formula & symmetry & system & functional & remark & result & experiment \\
\hline
tellurium(IV) oxide & #96 & - & GGA-PBEsol & - & energy relative to the P41212 structure 0.01 meV/atom & - \\
In$_{7}$PAs$_{6}$ & #160 & - & GGA-PBE & - & formation energy -0.2 eV/atom & - \\
CdZn3S4 & P3m1 & - & HSE06@PBE & - & calculated smallest direct gap 2.698 eV & Cd0.25Zn0.75S (alloy, P63mc): band gap = 3.2 eV (film, optical absorption) \\
CsRbCa$_{2}$I$_{6}$ & #123 & - & GGA-PBE & doubtful & hole mass (harmonic mean over directions) 1.032 m_e & - \\
Pb$_{2}$HgI$_{6}$ & #156 & - & HSE06@PBE & - & calculated band gap 1.9 eV & - \\
Cs$_{2}$CuF$_{6}$ & #225 & (001)-plane biaxial strain: -4.5% & GGA-PBEsol & - & density 4.366 g/cm³; mean distance to the nearest neighbour 2.099 Å & - \\
SrCd$_{2}$Ag & #123 & - & PET-OMat-S (machine-learned potential) & without LO-TO splitting & highest zone-center phonon 136 cm-1 & - \\
double perovskite Gd$_{2}$MnNiO$_{6}$ & - & - & PBE+U & - & formation energy -2.8 eV/atom & - \\